DFT results

formula, space group, case, method, computed band gap Eg [eV], experiment
Na2Ag2Al, "Immm, No. 71", -, HSE12s, 0.00, -
GaAl3BAs5, "R3m, No. 160", (0001) in-plane biaxial strain of +0.75%, DD-r2SCANH+SOC, 0.82, -
PtNiSi, "F-43m, No. 216", lattice parameters set to PtPdSi values, LAK, 0.00, "unstrained PtNiSi (P-62m): band gap = 0 eV (metallic, no gap)"
Cu2Sn, "Fm-3m, No. 225", -, HSE06, 0.00, -
Sr2Cu3Ge, "R-3m, No. 166", -, vdW-DF-cx, 0.00, -
Na2ScF5, "Immm, No. 71", at p = 6 GPa, HSE06, 8.46, -
In3AlP3Sb, "Cm, No. 8", -, DD-r2SCANH, 0.93, -
RbNa2H2F, I4/mmm, -, DD-RSH-CAM, 6.74, -
Na3SbS4 (sodium thioantimonate), "I-43m, No. 217", -, M05-2X, 5.69, -
Mg2Ga, "P-62m, No. 189", -, HSE06, 0.00, -
HfTaNbC2, "Imm2, No. 44", (001) in-plane biaxial strain of +1%, r2SCAN, 0.00, -
Cu4SnSb, "P4/mmm, No. 123", lattice parameters set to Ag4SnSb values, r2SCAN, 0.00, -
In3Ga2AlP6, P-4m2, on the lattice of In3Ga2AlAs6, HISS, 1.68, -
YRe2Ga2C, "P4/mmm, No. 123", -, WC, 0.00, -
zinc-blende AlAs, F-43m, -0.75% biaxial strain in the (110) plane, rSCAN, 1.70, "unstrained AlAs (cubic, F-43m): band gap = 2.16 eV (indirect)"
Al2PSb, "Pmn2_1, No. 31", -, B1WC, 1.29, -
TiNiGe, "Pnma, No. 62", -, HSE12s, 0.00, -
Sc2HfPd, "P4/mmm, No. 123", lattice parameters set to Sc2HfCu values, optB88-vdW, 0.00, -
YPt3P, P4mm, "-3% biaxial strain in the (001) plane, other dimensions held", HSEsol, 0.00, -
Cs2SCl4Br2, "I4/mmm, No. 139", -, HISS+SOC, 2.68, -
Ga5BP6, "Pmm2, No. 25", -, HSE06, 1.74, -
CaAl2Si2-type BaCd2As2, P-3m1, at 0.5 GPa, mBEEF, 0.63, "BaCd2As2 (P-3m1) at ambient pressure: band gap = 0.73 eV (powder, photoluminescence)"
NbSiAs, P4/nmm, on the lattice of NbSiSb, r2SCAN, 0.00, "unstrained NbSiAs (P4/nmm): band gap = 0 eV (a metal, no gap)"
TaRhNiCu, "I-4m2, No. 119", -, WC, 0.00, -
CdZnSeTe, P3m1, -, revM06, 2.53, -
Cd2SnGeN4, "I-4, No. 82", lattice parameters set to Zn2SnGeN4 values, AK13, 1.40, -
MgCu2SiSeTe3, Cm, +0.75% biaxial strain in the (001) plane, BLYP, 0.30, -
AlZrZnSn, "Pmmm, No. 47", -, r2SCAN, 0.00, -
open-framework silicon (Si24), "Cmcm, No. 63", -, HSE06, 1.03, "band gap = 1.29 eV (powder, optical absorption edge)"
Sr3CaHg8, "Cm, No. 8", -, HSE06, 0.00, -
Hg3ZnTe4, "Pm, No. 6", "-3.6% uniaxial deformation along [100], cell otherwise fixed", PBE0-1/3, 1.74, -
CsMgAgTe2, "I-4m2, No. 119", -, HSE06, 2.48, -